First-principles data

[DFT-PBEsol] Sc2GaAlN4 (P4/mmm) (remark: doubtful): static dielectric constant = 87.9
[DFT-PBE] half-Heusler titanium cobalt antimonide (No. 216) (remark: doubtful): static dielectric constant = 31.6
[DFT-PBE] LiF (Fm-3m): static dielectric constant = 10.3; vs expt.: static permittivity = 9.3 (NaCl structure, single crystal, 298 K)
[DFT-PBEsol] hafnium germanate (HfGeO₄) (No. 13): static dielectric constant = 13.7
[DFT-r2SCAN] Th₄O₄Se₃S (No. 107): static dielectric constant = 25.3
[DFT-PBEsol] Mg₂Zn₄S₃Te₃ (No. 8) (remark: doubtful): static dielectric constant = 9.8
[DFT-PBEsol] Cu2GaAlO4 (Pnnm): static dielectric constant = 9.9
[DFT-PBEsol] Li8PNH2 (I-4): static dielectric constant = 26.3
[DFT-PBE] ordered Si₀.₅Ge₂.₅N₄ (No. 6): static dielectric constant = 9.9
[DFT-PBEsol] NaLi₂N₃O₆ (No. 44): static dielectric constant = 10.9
[DFT-PBEsol] BeZn₂Te₃ (No. 44): static dielectric constant = 10.6
[DFT-PBEsol] wurtzite magnesium telluride (No. 186): static dielectric constant = 7.9; vs expt.: static permittivity = 6.1 (β, wurtzite)
[DFT (LDA)] ordered Cs₀.₂₅K₀.₇₅Cl (No. 229): static dielectric constant = 8.9
[DFT-PBE] zinc-blende aluminum antimonide (remark: doubtful): static dielectric constant = 13.4; vs expt.: static permittivity = 12.04
[DFT-PBE] HfTiS4 (Pc) (remark: doubtful): static dielectric constant = 28.3
[DFT-PBE] V4Co4SnSi3 (P-43m) (remark: doubtful): static dielectric constant = 46.4
[DFT-PBEsol] CsKTl₂O₂ (No. 2): static dielectric constant = 10.8
[DFT-PBEsol] defect chalcopyrite CdGa2Se4 (I-4): static dielectric constant = 11.0; vs expt.: static permittivity = 8.2 (along c)
[DFT-r2SCAN] Cu2AlGaS4 (I-4): static dielectric constant = 8.8
[DFT-PBEsol] Sc₂InCu₃O₆ (No. 12): static dielectric constant = 12.2
[DFT-PBE] HgAs2O6 (P-31m) (remark: doubtful): static dielectric constant = 14.6
[DFT-PBE] lanthanum scandate (LaScO₃) (No. 11): static dielectric constant = 16.7; vs expt.: LaScO3 (Pnma): static permittivity = 30 (298 K)
[DFT-PBEsol] SiGeC2 (P31m) (remark: doubtful): static dielectric constant = 11.4
[DFT-PBEsol] scandium trifluoride (ScF₃) (No. 167): static dielectric constant = 8.3
[DFT-PBEsol] AlGaB2P4 (P-42m) (remark: doubtful): static dielectric constant = 12.0
[DFT-PBEsol] InGa2Al3As2P4 (Cm) (remark: doubtful): static dielectric constant = 12.2
[DFT-PBEsol] chalcopyrite magnesium germanium phosphide (remark: doubtful): static dielectric constant = 12.1
[DFT-PBEsol] Mg₂ZnS₃ (No. 119): static dielectric constant = 7.4
[DFT-PBEsol] In2ClI (C2/m) (remark: doubtful): static dielectric constant = 40.3
[DFT-PBEsol] CsKSe (F-43m): static dielectric constant = 6.8
[DFT-PBEsol] Mg₂CdZnO₄ (No. 12): static dielectric constant = 20.5
[DFT-r2SCAN] ScInF6 (R-3): static dielectric constant = 6.4